First-principles data

According to TPSS, TiNbN2 in #156 has an average DOS within approximately ±0.2 eV of the Fermi level of 0.691 states/eV per atom and a mean Fermi velocity ⟨vF⟩ of 2.840 10⁵ m/s.
According to GGA-PBEsol, zinc-blende AlAs has a V/N of 22.9 Å³/atom. Measurements on it find a volume of 22.67 Å³/atom (diffraction).
According to PET-OMat-S (machine-learned potential), BaHfInSi2 in #65 has a ΔHf of -0.22 eV per atom.
According to r2SCAN+rVV10, CdNiCl4 in #12 (-2.4% strain applied along the [010] axis) has a largest local magnetic moment (spin contribution) of 1.619 Bohr magnetons.
At the HSE level, 2H-WSe2 shows a calculated energy band gap of 1.44 eV. Experiment gives WSe2 (P63/mmc) a band gap of 1.32 eV (layered bulk crystal, scanning tunnelling spectroscopy).
At the GGA-PBEsol level, Ta3NbO10 in #6 (under 5 GPa pressure) shows an electron effective mass m* of 0.57 m_0.
According to GFN1-xTB (tight binding), B3 AlP (-2% (110) biaxial strain) has a softest optical mode frequency at q = 0 (negative if unstable) of 376.9 cm⁻¹.
According to SevenNet-0+D3(BJ) (machine-learned potential), cuprite (Cu2O) (+2.4% (111) biaxial strain) has a strain energy per atom of -2.775 meV atom⁻¹ and a ⟨σ∥⟩ (tension positive) of -1.145 GPa.